PBEsol gives orthorhombic RbHS (space group Cmcm) a volume of 25 Å³ per atom.
PBEsol gives rhombohedral Cd3MgSe3S (space group R3m) a volume of 27 Å³ per atom.
MACE-MPA-0 (machine-learned potential) gives tetragonal Co4MoTi5 (space group P4/mmm) (-1.5% (110) biaxial strain) a volume of 14 Å³ per atom.
PBEsol gives Zr2N2Se (space group P63/mmc) a volume of 15 Å³ per atom.
SG4 gives Ag2HgSnSTe3 (space group Cm) (at 2 GPa) a volume of 28 Å³ per atom.
PET-MAD-S 1.6 (machine-learned potential) predicts that rhombohedral CsNS3 (space group R3m) has a volume of 29 Å³ per atom.
r2SCAN gives rutile HfO2 (+1% (001) biaxial strain) a volume of 13 Å³ per atom. When unstrained HfO2 (P21/c) is measured, the volume is 11.53 Å³/atom (diffraction).
PBEsol predicts that tetragonal HgW8 (space group I4/mmm) has a volume of 16 Å³ per atom.
LDA gives In2Bi2Se5 (space group P-3m1) a volume of 26 Å³ per atom.
MS1 gives rhombohedral Al5Ti (space group R-3c) a volume of 16 Å³ per atom.
TM predicts that tetragonal W8SiGe3 (space group P422) has a volume of 15 Å³ per atom.
r2SCAN gives rhombohedral In4HgSb4S (space group R3m) (+1% uniaxial strain parallel to [1-100]) a volume of 34 Å³ per atom.
MS1 gives Pt5Li (space group P4/mmm) a volume of 14 Å³ per atom.
r2SCAN gives Ta2AlGaB2 (space group Pm) a volume of 12 Å³ per atom.
PBEsol predicts that cubic Zr4BN3 (space group Pm-3m) has a volume of 12 Å³ per atom.
r2SCAN gives tetragonal In3NaP2Te2 (space group P-4m2) a volume of 31 Å³ per atom.
r2SCAN gives orthorhombic SnNb5 (space group Cmmm) a volume of 19 Å³ per atom.
LDA predicts that tetragonal FeO4 (space group I-42m) (at 6 GPa) has a volume of 10 Å³ per atom.
r2SCAN+rVV10 predicts that In2Te5(I) (space group Cc) has a volume of 35 Å³ per atom. When In2Te5 (C2/c) is measured, the volume is 35.19 Å³/atom (diffraction).
vdW-DF3-opt2 gives PbCd3Se4 (space group Cm) a volume of 29 Å³ per atom.
PBEsol predicts that tetragonal Au3RhTi4 (space group I4/mmm) has a volume of 16 Å³ per atom.
r2SCAN predicts that LiAsF6 (space group Fm-3m) has a volume of 13 Å³ per atom.
BEEF-vdW gives trigonal AlGaIn2As4 (space group P3m1) a volume of 27 Å³ per atom.
r2SCAN+rVV10 predicts that monoclinic TiHf2Se6 (space group C2/m) has a volume of 24 Å³ per atom.